Simulation summary

When Al3P2As (space group Pmm2, #25) is calculated with DFT-PBE, the volume is 21.7 Å³ per atom.
When HfY2SiO7 (space group Cm, #8) (uniaxial strain ε = +0.5% along [001]) is calculated with MACE-MPA-0 (machine-learned potential), the volume is 14.9 Å³ per atom.
When ZrSrBaGeO6 (space group F-43m, #216) is calculated with DFT-PBEsol, the volume is 12.8 Å³ per atom.
When Zn3Cd3STe5 (space group Cm, #8) is calculated with DFT (LDA), the volume is 28.7 Å³ per atom.
When In3AlGa2P6 (space group P31m) (+2% biaxial strain in the (0001) plane) is calculated with r2SCAN+D3(BJ), the volume is 23.4 Å³ per atom.
We ran PET-OMAD-S+D3(BJ) (machine-learned potential) on Pb2ZrSnO6 (space group Amm2) and found that its volume is 13.8 Å³ per atom.
We ran PET-OMat-S (machine-learned potential) on PbZnTi4C2 (space group P-6m2, #187) and found that its volume is 14.9 Å³ per atom.
When SiO2 (P3221) is measured, the volume is 12.56 Å³/atom (diffraction). When alpha-quartz SiO2 (space group P3221) is calculated with MACE-MPA-0 (machine-learned potential), the volume is 13.4 Å³ per atom.
We ran MACE-MPA-0 (machine-learned potential) on SiGe (space group P3m1, #156) ((11-20) plane strained biaxially by -3%) and found that its volume is 20.9 Å³ per atom.
We ran DFT (LDA) on MoSTe (space group Cm, #8) (uniaxial strain ε = +1.5% along [001]) and found that its volume is 21.5 Å³ per atom.
As measured, Pd5Ca (P6/mmm) has a volume of 16.15 Å³/atom (diffraction). We ran PET-OMAD-S (machine-learned potential) on Pd5Ca (space group P6/mmm, #191) and found that its volume is 17.5 Å³ per atom.
Measurements on Sb (R-3m) find a volume of 30.14 Å³/atom (diffraction). We ran DFT-PBE on antimony (space group I41/amd, #141) and found that its volume is 30.2 Å³ per atom.
Experiment gives unstrained MoN (P63mc) a volume of 10.01 Å³/atom (diffraction). When molybdenum mononitride (space group P63/mmc, #194) (uniaxial strain ε = +1.6% along [11-20]) is calculated with SevenNet-0 (machine-learned potential), the volume is 10.3 Å³ per atom.
We ran EAM (force field) on CuNiCo (space group Cm, #8) and found that its volume is 11.3 Å³ per atom.
Measurements on unstrained HgSe (F-43m) find a volume of 27.98 Å³/atom (diffraction). When zinc-blende mercury selenide (space group F-43m, #216) ((001) plane strained biaxially by +2.4%) is calculated with PBEsol+D3, the volume is 28.2 Å³ per atom.
We ran Stillinger-Weber (force field) on Hg8S4Te3Se (space group P3m1) and found that its volume is 28.4 Å³ per atom.
When Al2ScN3 (space group P3m1, #156) is calculated with DFT-PBE, the volume is 11.9 Å³ per atom.
We ran DFT-PBE on CuAgY2Cl8 (space group P-4, #81) and found that its volume is 29.0 Å³ per atom.
When ZrHfBa2O6 (space group P4/mmm, #123) is calculated with MACE-MPA-0 (machine-learned potential), the volume is 15.1 Å³ per atom.
We ran PET-OMAD-S (machine-learned potential) on Sn3Sb2Te6 (space group C2/m, #12) ((010) plane strained biaxially by +1%) and found that its volume is 32.2 Å³ per atom.
We ran MACE-MPA-0 (machine-learned potential) on InAl4As4Sb (space group Imm2) (+2.4% uniaxial strain along [100]) and found that its volume is 25.9 Å³ per atom.
We ran PBE+U on Gd4Mn3Ga8Sn8 (space group P4/mmm) and found that its volume is 21.6 Å³ per atom.
We ran PET-OMAD-S (machine-learned potential) on BiP3Se2Te4 (space group Imm2) (at 6 GPa) and found that its volume is 22.5 Å³ per atom.
We ran GFN1-xTB (tight binding) on GaAlAs2 (space group C222) (+3% biaxial strain in the (010) plane) and found that its volume is 23.4 Å³ per atom.
When Hf2CaSrO6 (space group Cmmm, #65) is calculated with DFT-PBE, the volume is 13.6 Å³ per atom.
Measurements on AlAgLi2 (F-43m) find a volume of 16.00 Å³/atom (diffraction). When AlAgLi2 (space group Fm-3m, #225) is calculated with DFT-PBEsol, the volume is 14.7 Å³ per atom.
Measurements on unstrained WS2 (R3m) find a volume of 17.74 Å³/atom (diffraction). When 3R-tungsten disulfide (space group R3m, #160) ((0001) plane strained biaxially by -0.75%) is calculated with PBEsol+D3(BJ), the volume is 16.2 Å³ per atom.
In experiments on TiO2 (P42/mnm), the volume is 10.41 Å³/atom (diffraction). When TiO2-II (space group Pbcn) is calculated with DFT-PBE, the volume is 10.5 Å³ per atom.
When Zr2HfN3 (space group P21/m, #11) (uniaxial strain ε = +0.5% along [100]) is calculated with DFT-PBE, the volume is 12.0 Å³ per atom.
When HfTi3Si3Ge (space group Pm) (+1.6% biaxial strain in the (010) plane) is calculated with DFT-PBEsol, the volume is 15.7 Å³ per atom.
When NiCoSi4 (space group R-3m, #166) is calculated with DFT-PBEsol, the volume is 12.6 Å³ per atom.
We ran SevenNet-l3i5 (machine-learned potential) on BaSrOSe (space group P4/mmm) (at 4 GPa) and found that its volume is 25.9 Å³ per atom.